PBE predicts that eta2-AlCu ((100) plane strained biaxially by +1.2%) has a volume of 14.4 A^3/atom. In the lab, unstrained AlCu (C2/m) shows a volume of 14.03 Å³/atom (diffraction).
PET-MAD-S 1.6+D3(BJ) (machine-learned potential) gives the indium aluminum antimonide InAlSb$_2$ [No. 122] a volume of 31.6 A^3/atom.
PET-OMat-S (machine-learned potential) gives the cadmium zinc telluride CdZnTe$_2$ [No. 160] a volume of 32.9 A^3/atom.
PBE+rVV10L gives 1T-TiSe$_2$ a volume of 21.7 A^3/atom. In experiments on it, the volume is 21.60 Å³/atom (diffraction).
r²SCAN predicts that the barium aluminum titanium oxide BaAl$_2$TiO$_6$ [No. 155] has a volume of 10.7 A^3/atom.
SCAN gives Na2Be2AsSb [P-6m2] a volume of 20.8 A^3/atom.
MACE-MPA-0 (machine-learned potential) predicts that Hf3TiS8 [Pmm2] has a volume of 26.0 A^3/atom.
PET-MAD-S 1.6 (machine-learned potential) gives CuAu-ordered InGaP$_2$ [No. 115] a volume of 22.9 A^3/atom.
PBE predicts that Pb$_2$SnSe$_2$Te [No. 107] (ε_[100] = -1.5%, uniaxial) has a volume of 31.5 A^3/atom.
r²SCAN predicts that rock-salt VC [No. 225] has a volume of 9.0 A^3/atom. Experimentally, VC (Fm-3m) has a volume of 9.14 Å³/atom (diffraction).
MACE-MPA-0 (machine-learned potential) gives TiSi$_3$O$_8$ [No. 156] a volume of 19.0 A^3/atom.
revTPSS predicts that the lanthanum iridium germanide LaIrGe [No. 109] has a volume of 22.3 A^3/atom.
BKS (force field) gives stishovite (SiO$_2$) a volume of 7.6 A^3/atom. Experimentally, it has a volume of 7.77 Å³/atom (diffraction).
rigid-ion Morse (force field) gives ZrGeSiO$_6$ [No. 3] a volume of 19.0 A^3/atom.
PBE+D3(BJ) predicts that VReS3Te [No. 31] has a volume of 18.3 A^3/atom.
SevenNet-l3i5 (machine-learned potential) gives ScGaAl2O6 [R3] a volume of 9.8 A^3/atom.
PBE predicts that C15 HfZn$_2$ has a volume of 16.5 A^3/atom. Experimentally, it has a volume of 16.34 Å³/atom (diffraction).
PBE gives CsCl-type PdIn a volume of 18.1 A^3/atom.
PET-OMat-S (machine-learned potential) gives GeSi$_6$C [No. 6] ((010) plane strained biaxially by +2%) a volume of 18.4 A^3/atom.
PBE gives Pb$_3$Si$_2$C$_3$ [No. 38] a volume of 21.1 A^3/atom.
PBE predicts that the barium iron niobium oxide Ba$_2$FeNbO$_6$ [No. 123] has a volume of 13.8 A^3/atom.
MACE-MPA-0 (machine-learned potential) gives Sr2SnZrO6 [Pmm2] (at 12 GPa) (remark: doubtful) a volume of 13.3 A^3/atom.
PBE gives LiGdOS [No. 129] a volume of 16.2 A^3/atom.
PBE predicts that the bismuth gallium indium oxide Bi$_2$GaInO$_6$ [No. 187] has a volume of 15.1 A^3/atom.
MACE-MPA-0 (machine-learned potential) predicts that BaMo6S8 [R-3] (-0.5% biaxial strain in the (0001) plane) has a volume of 19.8 A^3/atom. When unstrained BaMo6S8 (R-3) is measured, the volume is 19.54 Å³/atom (177 K, diffraction).
PBE+U predicts that the silver zinc chromium fluoride AgZnCrF$_6$ [No. 102] has a volume of 13.7 A^3/atom.
AM05 predicts that the scandium indium nitride Sc$_3$InN$_4$ [No. 166] (ε_[1$\bar{1}$00] = +1.5%, uniaxial) has a volume of 11.6 A^3/atom.
PET-MAD-S 1.6 (machine-learned potential) gives GeSiO4 [P21] (+0.8% uniaxial strain along [001]) a volume of 14.6 A^3/atom.
r²SCAN+rVV10 predicts that CsKAgLaCl$_6$ [No. 216] has a volume of 31.8 A^3/atom.
rev-vdW-DF2 gives CdCl2-type CoCl2 [R-3m] a volume of 19.9 A^3/atom. In experiments on CoCl2 (R-3m), the volume is 21.09 Å³/atom (diffraction).
PBEsol gives VSi$_5$C$_5$Sn [No. 8] a volume of 11.9 A^3/atom.
PET-OMat-S (machine-learned potential) predicts that Fe$_5$B$_2$Si [No. 140] ((001) plane strained biaxially by -1.6%) has a volume of 9.6 A^3/atom.